DFT results

formula & space group & case & method & remark & result & expt. \\
\hline
Zn$_{4}$Hg$_{3}$Se$_{3}$Te$_{4}$ & R3m & +2% equibiaxial strain in (0001) & r2SCAN & - & E$_{strained}$ − E$_{unstrained}$ 5.704 meV per atom; average in-plane normal stress (+ tensile, − compressive) 1.581 GPa & - \\
Ba2Sc2O5 & P4/mmm & - & PBEsol & doubtful & hole effective mass m$_{h}$* harmonically averaged over directions 1.163 mₑ & - \\
Mg2SiS4 & P-3m1 & +2% uniaxial strain along [11-20] & PBEsol & - & electron effective mass 0.32 mₑ & - \\
Co7Ni2 & P-31m & - & r²SCAN+rVV10 & - & ΔH$_{f}$ 0.0 eV per atom & - \\
Ti$_{2}$FeCo$_{2}$ & Immm & +2% axial strain in the [001] direction & r2SCAN & doubtful & density of states within about 0.2 eV of the Fermi energy 0.912 states/eV per atom; spin polarization P close to the Fermi level -15.96 %; largest single-site spin moment (m$_{max}$) 2.548 μ_B & - \\
GdRhGa & P$\bar{6}$2m & - & PBEsol & - & mean atomic volume 19 Å^3/atom & - \\
CsBrCl$_{2}$ & P6$_{3}$/mmc & +3% (0001) biaxial strain, out-of-plane dimension fixed & GLLB-SC & - & electron effective mass 2.22 mₑ & - \\
NbPt3 & Pm-3m & +0.75% uniaxial strain along [001] & MACE-MPA-0 (machine-learned potential) & - & mean atomic volume 16 Å^3/atom & unstrained NbPt3 (P21/m): volume = 15.35 Å³/atom (diffraction) \\
Ba$_{3}$Ag$_{2}$Bi$_{4}$ & C2/m & - & SCAN+rVV10 & - & density of states within about 0.2 eV of the Fermi energy 0.197 states/eV per atom & - \\
HfAuSiAs & P4/nmm & - & r2SCAN & - & ΔH$_{f}$ -0.4 eV per atom & - \\
C$_{3}$H$_{7}$NO$_{2}$ & P$\bar{1}$ & at 2 gigapascals & r²SCAN+D3(BJ) & doubtful: two programs disagree under rVV10 & electron effective mass 2.87 mₑ & - \\
MnFe2PdNi2 & Pmmm & at 3 GPa & r2SCAN & - & net spin moment 0.0 μB/atom & - \\